Within GFN1-xTB (tight binding), delta-vanadium nitride is found to have a volume per atom of 8.3 A^3/atom. Measurements on it find a volume of 8.82 Å³/atom (293 K, diffraction).
AgAl [R3̄m] was studied in r2SCAN, where its volume per atom equals 16.4 A^3/atom.
La₄P₂Te₃ [P6̄m2] was studied in PBEsol, where its volume per atom equals 34.3 A^3/atom.
Within PBEsol, NiPd₂MoGe₂ [P4̄m2] is found to have a volume per atom of 14.6 A^3/atom.
Within PBEsol, SiO2 [Fddd] (-0.5% biaxial strain in the (001) plane) is found to have a volume per atom of 13.8 A^3/atom. In the lab, unstrained SiO2 (P3121) shows a volume of 12.56 Å³/atom (diffraction).
Within WC, B5AsSb4 [R3m] is found to have a volume per atom of 17.4 A^3/atom.
Within PBEsol, cubic perovskite strontium ferrate(IV) is found to have a volume per atom of 10.9 A^3/atom.
SnAs₂Se₄ [I4̄m2] was studied in PET-OMat-S (machine-learned potential), where its volume per atom equals 25.0 A^3/atom.